Simulation summary

formula; symmetry; system; experiment; theory; result
CSe2; P42/mnm; at 1 GPa; -; LDA; computed smallest direct gap 2.064 eV
C18H10Te2; P21/c; -; -; DD-PBE0; computed smallest direct gap 3.435 eV
BTe3O3F15; P63/m; +1.5% biaxial strain in the (0001) plane; -; HSE06+D3; "computed smallest direct gap 6.478 eV; strain energy E_s -0.245 meV atom⁻¹; average in-plane stress (σ_xx + σ_yy)/2 (tensile > 0) 0.521 GPa"
C2N2Te3; Pnma; -; -; r2SCAN+D3(BJ); computed smallest direct gap 1.752 eV
silver cadmium indium selenide (AgCd2InSe4); I-42m; -; -; HSE12s; computed smallest direct gap 1.318 eV
Sc2S2Te; Immm; -; -; TPSSh; computed smallest direct gap 1.986 eV
ordered Ba0.5Sr0.5O2; C2/m; at 12 GPa; -; HSE06; "computed smallest direct gap 4.137 eV; orientationally averaged effective hole mass (harmonic average) 2.353 m_0"
C14H6Br2O2; P-1; at 6 GPa; -; HSE06+D3(BJ); computed smallest direct gap 1.806 eV
TiSiO4; Pmmm; -3% biaxial strain in the (001) plane, other dimensions held; -; PBEsol; computed smallest direct gap 1.217 eV
NaBeAs; P63/mmc; +1% biaxial strain in the (10-10) plane; -; PBEsol; computed smallest direct gap 1.272 eV
cubic double perovskite TaBiBa2O6; -; -; TaBiBa2O6 (R-3): band gap 3.2 eV (film, 40 nm, optical absorption); HSE06; "computed smallest direct gap 3.689 eV; orientationally averaged effective hole mass (harmonic average) 0.345 m_0"
GaAlPAs; Pmm2; +1.5% biaxial strain in the (100) plane; -; DD-RSH-CAM; computed smallest direct gap 2.062 eV